When CoIn2 in Fddd (P = 7.5 GPa) is calculated with vdW-DF-cx, the DOS within ~0.4 eV of E_F is 0.879 states/eV per atom.
We ran DFT (LDA) on As4GeS8 in F-43m (P = 4.5 GPa) and found that its median optical excitation energy is 3.505 eV.
We ran MACE-MPA-0 (machine-learned potential) on ordered In0.2Al0.8As0.2P0.2Sb0.6 in Cm and found that its volume per atom is 27 Å³ per atom.
We ran HSE06+D3(BJ) on CO2 in Pbcn (at 6 GPa) and found that its volume per atom is 11 Å³ per atom. As measured, CO2 (Pa-3) at ambient pressure has a volume of 14.82 Å³/atom (150 K, diffraction).
When MoSbF6 in P-3 is calculated with TASK (remark: not the ground state), the net spin moment is 0.4 Bohr magnetons per atom.
When CuO in Cmce is calculated with DFT (r2SCAN), the length of lattice vector a is 3.892 Å, the c is 7.819 Å, the crystallographic density D_x is 6.422 g/cm3 and the ⟨d_NN⟩ is 1.957 Å. Experimentally, CuO (monoclinic, C2/c) has a density of 6.4 g/cm³ (298 K).
We ran DFT (LDA) on SrMoO3 in Imma (under biaxial strain of +1.6% in the (001) plane) and found that its DOS within ~0.4 eV of E_F is 0.385 states/eV per atom.
We ran DFT (PBEsol) on FePd2Al3 in P4/mmm and found that its volume per atom is 13 Å³ per atom.